How well do first-principles methods describe NaScGe2O6 pyroxene?

Volume
- lab: 12.38 Å³/atom (293 K, diffraction)
- calculated, GGA-PBEsol: 12.45 Å³/atom
- calculated, HSE06 hybrid DFT: 12.56 Å³/atom
- calculated, r2SCAN+D3(BJ)-ATM: 12.28 Å³/atom
- calculated, MACE-MPA-0 (machine-learned potential): 13.04 Å³/atom
- calculated, GGA-PBE: 12.97 Å³/atom
- calculated, r2SCAN meta-GGA: 12.42 Å³/atom
- calculated, r2SCAN+rVV10: 12.26 Å³/atom

Bulk modulus
- lab: 79 GPa (single crystal, single-crystal X-ray diffraction in a diamond-anvil cell)
- calculated, r2SCAN meta-GGA: 82 GPa